Simulation summary

When FeNbV2O8 in Cm is calculated with r²SCAN+U, the density is 4.28 g/cm³. When Ta2O5 in Pmmm is calculated with DFT (r2SCAN), the volume is 14.0 Å³/atom. When intermetallic TaPd6Tl in P-6m2, no. 187 is calculated with DFT-PBE, the calculated band gap is 0.00 eV. When intermetallic Hf3Co7Be2 in R-3m, no. 166 is calculated with DFT-PBE, the largest atomic moment is 0.77 μB, the magnetisation is 0.21 T, the size of the spin polarisation at Fermi level is 38 % and the lead of parallel spins over the best other order is 2 meV per magnetic atom. When Nb3I7 (niobium iodide) in P-1, no. 2 is calculated with hybrid DFT (HSE06), the calculated least direct gap is 0.86 eV. We ran r²SCAN+rVV10 on CsK(ClO4)2 in R-3m, no. 166 and found that its energy of formation is -0.81 eV/atom. When KBa4BiP2 (potassium barium bismuth phosphide) in Cmcm, no. 63 is calculated with hybrid DFT (HSE06), the calculated least direct gap is 0.60 eV. When MnO(SeO3) in P21/m is calculated with r²SCAN+rVV10, the net moment is 0.00 μB/atom. We ran DFT (r2SCAN) on MnGaN2 in I-42d and found that its net moment is 0.00 μB/atom. We ran DFT (r2SCAN) on NaCu3HfS4 (sodium copper hafnium sulfide) in P-43m, no. 215 and found that its calculated least direct gap is 2.07 eV. We ran DFT (r2SCAN) on MnB4O7 in F-43m, no. 216 and found that its volume is 8.6 Å³/atom. We ran hybrid DFT (HSE06) on LiLuTe2 (lithium lutetium telluride) in P-3m1, no. 164 and found that its calculated least direct gap is 2.70 eV. In the lab, KBiS2 (R-3m) shows an optical gap of 1.55 eV (at room temperature, by diffuse reflectance, on a powder). When KBiS2 (potassium bismuth sulfide) in R-3m, no. 166 is calculated with DD-RSH-CAM with spin-orbit coupling, the calculated band gap is 1.84 eV. We ran DFT-PBEsol on Sm7Tl6Si2 in Cmmm and found that its energy to lift an f electron into the empty bands, in the Hubbard-I limit is 5.6 eV. When CsBaBr2Cl in Pnma, no. 62 (spin-paired calculation) is calculated with DFT-PBE, the density is 3.47 g/cm³ and the cohesive energy is 3.53 eV/atom. We ran DFT (r2SCAN) on intermetallic Sc2GaAl in Cmcm, no. 63 (remark: the magnetic order is undecided) and found that its net moment is 0.07 μB/atom. In the lab, Cs3BP2 (C2/c) shows a volume of 36.78 Å³/atom (diffraction). We ran DFT-PBE on Cs3BP2 in C2/c, no. 15 and found that its volume is 39.8 Å³/atom. We ran DFT-PBE on RbLu2Br7 in P21/m and found that its energy of formation is -1.82 eV/atom. In the lab, SrPdF4 (I4/mcm) shows a density of 4.97 g/cm³ (KBrF4 type, pycnometry). We ran r²SCAN+rVV10 on SrPdF4 (strontium palladium fluoride) in I4/mcm, no. 140 and found that its density is 5.03 g/cm³, its energy above competing phases is -3 meV/atom and its cohesive energy is 4.51 eV/atom. We ran DFT (r2SCAN) on intermetallic CsNa4Cu in I4/mcm, no. 140 and found that its volume is 43.3 Å³/atom. When L10 TiGa in P4/mmm is calculated with DFT (r2SCAN), the energy of formation is -0.53 eV/atom. We ran DFT (r2SCAN) on imiterite (Ag2HgS2) in P2_1/c, no. 14 (spin-paired calculation) and found that its shear modulus is 13 GPa and its Young's modulus is 37 GPa. When KLi(OCN)2 in C2/m, no. 12 is calculated with DFT (r2SCAN), the energy of formation is -1.04 eV/atom. We ran DFT (r2SCAN) on Ir3Pt2B3 (iridium platinum boride) in P3m1, no. 156 and found that its shear modulus is 34.9 GPa and its Young's modulus is 100 GPa.